{"compound": "monoclinic mercurous sulfate", "space_group": "P2/c", "method": "r²SCAN+rVV10", "highest zone-centre vibrational wavenumber excluding the longitudinal-optical (LO) shift [cm^-1]": 1184, "phonon frequency ω of the strongest Raman-active mode with 120 < ω < 400 cm⁻¹ [cm^-1]": 148, "Raman scattering efficiency of the strongest peak in the 120–400 cm⁻¹ range [10⁻⁹ per cm and steradian]": 323.9, "Raman efficiency summed over all non-longitudinal modes between 120 and 400 cm⁻¹ [10⁻⁹ per cm and steradian]": 693.1, "integrated intensity of the strongest Raman peak between 120 and 400 cm⁻¹ relative to the whole spectrum [%]": 27}
{"compound": "tetragonal LaPt2Hg2", "space_group": "I4/mmm", "method": "DFT (r2SCAN)", "highest zone-centre vibrational wavenumber excluding the longitudinal-optical (LO) shift [cm^-1]": 164, "lowest optical phonon frequency [cm^-1]": 47, "vibrational frequency of lanthanum moving in phase with its own copies [cm^-1]": 67}
{"compound": "Ca4Ga2As2S3", "space_group": "P63/mmc", "method": "DFT (r2SCAN)", "highest zone-centre vibrational wavenumber excluding the longitudinal-optical (LO) shift [cm^-1]": 349, "strongest IR peak wavenumber [cm^-1]": 230, "strongest IR peak intensity normalized to the sum of all IR intensities [%]": 43, "integrated molar absorption coefficient of the strongest IR line [km/mol per formula unit]": 2018, "total IR intensity per unit volume [km/mol per Å³]": 18.58}
{"compound": "KPtTl", "space_group": "Pnma", "method": "DFT (r2SCAN)", "highest zone-centre vibrational wavenumber excluding the longitudinal-optical (LO) shift [cm^-1]": 148}
{"compound": "PbCl2-type barium chloride", "method": "r²SCAN+rVV10", "highest zone-centre vibrational wavenumber excluding the longitudinal-optical (LO) shift [cm^-1]": 211, "phonon frequency ω of the strongest Raman-active mode with 120 < ω < 400 cm⁻¹ [cm^-1]": 189, "Raman scattering efficiency of the strongest peak in the 120–400 cm⁻¹ range [10⁻⁹ per cm and steradian]": 20.0, "Raman efficiency summed over all non-longitudinal modes between 120 and 400 cm⁻¹ [10⁻⁹ per cm and steradian]": 91.6, "integrated intensity of the strongest Raman peak between 120 and 400 cm⁻¹ relative to the whole spectrum [%]": 14}
{"compound": "Li2MgCl4", "space_group": "Imma", "method": "DFT (r2SCAN)", "highest zone-centre vibrational wavenumber excluding the longitudinal-optical (LO) shift [cm^-1]": 389, "strongest IR peak wavenumber [cm^-1]": 263, "strongest IR peak intensity normalized to the sum of all IR intensities [%]": 18, "integrated molar absorption coefficient of the strongest IR line [km/mol per formula unit]": 363, "total IR intensity per unit volume [km/mol per Å³]": 14.04}
{"compound": "SrNb3Sn5", "space_group": "P6/mmm", "method": "DFT (r2SCAN)", "highest zone-centre vibrational wavenumber excluding the longitudinal-optical (LO) shift [cm^-1]": 236, "lowest optical phonon frequency [cm^-1]": 25, "vibrational frequency of strontium moving in phase with its own copies [cm^-1]": 62}
{"compound": "monoclinic CsNbB2O6", "space_group": "Cm", "method": "DFT (r2SCAN)", "highest zone-centre vibrational wavenumber excluding the longitudinal-optical (LO) shift [cm^-1]": 1370, "phonon frequency ω of the strongest Raman-active mode with 120 < ω < 400 cm⁻¹ [cm^-1]": 245, "Raman scattering efficiency of the strongest peak in the 120–400 cm⁻¹ range [10⁻⁹ per cm and steradian]": 201.7, "Raman efficiency summed over all non-longitudinal modes between 120 and 400 cm⁻¹ [10⁻⁹ per cm and steradian]": 321.1, "integrated intensity of the strongest Raman peak between 120 and 400 cm⁻¹ relative to the whole spectrum [%]": 22}
{"compound": "cubic PaNi4InH", "space_group": "F-43m", "method": "DFT (r2SCAN)", "highest zone-centre vibrational wavenumber excluding the longitudinal-optical (LO) shift [cm^-1]": 1264, "lowest optical phonon frequency [cm^-1]": 53, "vibrational frequency of hydrogen moving in phase with its own copies [cm^-1]": 1253}
{"compound": "tetragonal Cs5(N3)Cl4", "space_group": "P4/mmm", "method": "r²SCAN+rVV10", "highest zone-centre vibrational wavenumber excluding the longitudinal-optical (LO) shift [cm^-1]": 2169, "Raman scattering efficiency of the strongest peak in the 120–400 cm⁻¹ range [10⁻⁹ per cm and steradian]": 0.0, "Raman efficiency summed over all non-longitudinal modes between 120 and 400 cm⁻¹ [10⁻⁹ per cm and steradian]": 0.0, "integrated intensity of the strongest Raman peak between 120 and 400 cm⁻¹ relative to the whole spectrum [%]": 0.0}
{"compound": "tetragonal sodium oxalate", "space_group": "I4_1/amd", "method": "DFT (r2SCAN)", "highest zone-centre vibrational wavenumber excluding the longitudinal-optical (LO) shift [cm^-1]": 1600, "phonon frequency ω of the strongest Raman-active mode with 120 < ω < 400 cm⁻¹ [cm^-1]": 122, "Raman scattering efficiency of the strongest peak in the 120–400 cm⁻¹ range [10⁻⁹ per cm and steradian]": 68.5, "Raman efficiency summed over all non-longitudinal modes between 120 and 400 cm⁻¹ [10⁻⁹ per cm and steradian]": 78.6, "integrated intensity of the strongest Raman peak between 120 and 400 cm⁻¹ relative to the whole spectrum [%]": 54, "observed": "Na2C2O4 (P21/c): highest zone-centre phonon 1643 cm⁻¹ (Raman microprobe)"}
{"compound": "tetragonal SrPd2P4", "space_group": "I4/mmm", "method": "DFT (r2SCAN)", "highest zone-centre vibrational wavenumber excluding the longitudinal-optical (LO) shift [cm^-1]": 511, "lowest optical phonon frequency [cm^-1]": 68, "vibrational frequency of strontium moving in phase with its own copies [cm^-1]": 91}